| crystal | space group | method | calculated band gap with SOC [eV] | experiment |
|---|---|---|---|---|
| Hg₄Te₃Se | Pmn2₁, no. 31 | r2SCAN+rVV10 | 0.00 | - |
| Ca₃W₂N₆ | I4/mmm, no. 139 | DFT-r2SCAN | 0.00 | - |
| Mn₂TiTe₆ | C2/m, no. 12 | r2SCAN+rVV10 | 0.00 | - |
| PdSbTe | P2₁3, no. 198 | DFT-r2SCAN | 0.00 | PdSbTe (cobaltite type): band gap 0 eV (a metal, no gap) |
| HgIn6Te4 | P-1 | r2SCAN+rVV10 | 0.00 | - |
| ThPS | P4/nmm, no. 129 | DFT-r2SCAN | 0.00 | band gap 0 eV (metallic, no gap) |
| tantalum monoxide | Pm-3m, no. 221 | DFT-r2SCAN | 0.00 | - |
| WMo₃Te₂Se₂S₄ | P3m1, no. 156 | r2SCAN+rVV10 | 0.00 | - |